PBEsol gives tetragonal Mo2HfCN2 (space group I4/mmm, #139) a cell volume per atom of 10.6 Å³/atom.

SevenNet-l3i5+D3(BJ) (machine-learned potential) predicts that CdHgZn2S4 (space group P3m1) (+2% biaxial strain in the (10-10) plane) has a lowest zone-center optical phonon frequency (negative if imaginary) of 30.06 1/cm.

PBEsol predicts that trigonal Ti2Se (space group P-3m1, #164) has a Fermi velocity averaged over the Fermi surface of 1.850 10⁵ m/s.

PBE gives orthorhombic nickel monogermanide a longest Ge–X distance (X = first-shell neighbor) of 2.523 angstrom.

PBE gives tetragonal YMn4Ga8 (space group I4/mmm, #139) a maximum local spin moment of 2.290 Bohr magnetons.

PBE predicts that orthorhombic YSc2In2N5 (space group Imm2, #44) (+1% axial strain along [100] at fixed cross-section) has an average nearest-neighbor distance of 2.311 angstrom, a minimum distance from In to its nearest neighbors of 2.326 angstrom and a longest In–X distance (X = first-shell neighbor) of 2.465 angstrom.

LDA predicts that trigonal ordered MoSe1.5Te0.5 (space group P3m1, #156) (-0.75% isotropic strain within the (0001) plane) has a cell volume per atom of 20.2 Å³/atom.

LDA predicts that monoclinic Ru3NiSi4 (space group Pm, #6) (-1.2% isotropic strain within the (100) plane) has a density of electronic states g(E) within roughly 0.2 eV on either side of the Fermi level of 0.404 states/eV per atom.

PBE+U gives monoclinic GdAgW2O8 (space group C2/m, #12) an a of 10.18 angstrom, a unit-cell parameter b of 11.02 angstrom, a unit-cell edge length c of 7.343 angstrom and a lattice parameter β (conventional cell) of 127.6 degrees.

SevenNet-l3i5 (machine-learned potential) predicts that trigonal Ag3Bi2SbTe6 (space group P-3m1, #164) has a bulk modulus of 47 GPa.

PBEsol gives sulvanite-type Cu3TaSe4 (space group P-43m) a lowest zone-center optical phonon frequency (negative if imaginary) of 74.38 1/cm, a relative permittivity εr (electronic contribution, averaged over directions) of 7.520, a n_avg (long-wavelength limit, mean over directions) of 2.742 and an optical birefringence (extraordinary minus ordinary) of 0.000.

MACE-MPA-0 (machine-learned potential) predicts that tetragonal Ti6ZnAlC2 (space group P4/mmm, #123) has an elastic constant C44 of 71.35 GPa.

r2SCAN+D4 gives orthorhombic silicon(IV) sulfide (+2.4% biaxial strain in (001), no Poisson relaxation) a low-frequency dielectric constant of 4.7.

rev-vdW-DF2 predicts that tetragonal AgCuAl2 (space group P4mm, #99) has a density of electronic states g(E) within roughly 0.2 eV on either side of the Fermi level of 0.349 states/eV per atom.

HSE06@PBE gives trigonal ordered Sn0.5Si4.5C (space group P3, #143) (+1% isotropic strain within the (0001) plane) a computed min. direct gap of 1.766 eV.

GFN1-xTB (tight binding) gives Ga4Al2P3As3 (space group P3m1) a bulk modulus of 59 GPa.

PBE predicts that Fe3Pt3Pd2Ni4 (space group Pmm2) has a net spin moment of 1.15 μB/atom.

PBE predicts that tetragonal ordered In0.125Ga0.25Al0.625N (space group P-42m, #111) (-0.5% isotropic strain within the (001) plane) has a cell volume per atom of 11.5 Å³/atom.

GW (G0W0 from PBEsol) gives tetragonal ordered AlP0.5As0.5 (space group P-4m2, #115) (+2% [110] uniaxial strain) a computed band gap Eg of 1.97 eV.

PBEsol gives trigonal YAlN2 (space group P3m1, #156) (-2.4% biaxial strain in (0001), no Poisson relaxation) a hole effective mass (harmonic mean over directions) of 1.269 mₑ, an E_strained − E_unstrained of 16.86 meV atom⁻¹ and a direction-averaged in-plane stress σip (positive for tension) of -7.900 GPa.

LDA predicts that rhombohedral Ba2PCl (space group R-3m, #166) (+3% [1-100] uniaxial strain) has a unit-cell edge length c of 21.46 angstrom, a theoretical density of 4.306 g/cm^3, an average nearest-neighbor distance of 3.159 angstrom, a minimum distance from P to its nearest neighbors of 3.121 angstrom, a longest P–X distance (X = first-shell neighbor) of 3.152 angstrom and an average strain perpendicular to the loading direction of -1.030 %. As measured, unstrained Ba2PCl (R-3m) has a = 4.631, c = 22.71 Å (diffraction). As measured, unstrained Ba2PCl (anti-α-NaFeO2 type, R-3m) has a density of 4.01 g/cm³.

vdW-DF-cx gives cubic MgIr2Si (space group Fm-3m, #225) (remark: doubtful: the average over energy may be far from the value at the Fermi level itself, and can even change the other way) a density of electronic states g(E) within roughly 0.2 eV on either side of the Fermi level of 0.431 states/eV per atom and a Fermi velocity averaged over the Fermi surface of 3.091 10⁵ m/s.

PBEsol gives orthorhombic LaNiGa2 (space group Cmmm, #65) (+3.6% axial strain along [010] at fixed cross-section) a computed band gap Eg of 0.00 eV.

r2SCAN gives Sr2HfNbO6 (space group P4/mmm) a theoretical density of 6.667 g/cm^3, an average nearest-neighbor distance of 2.199 angstrom, an a of 4.068 angstrom, a unit-cell edge length c of 8.166 angstrom and an average Hf-site bond length (6 nearest neighbors) of 2.043 angstrom.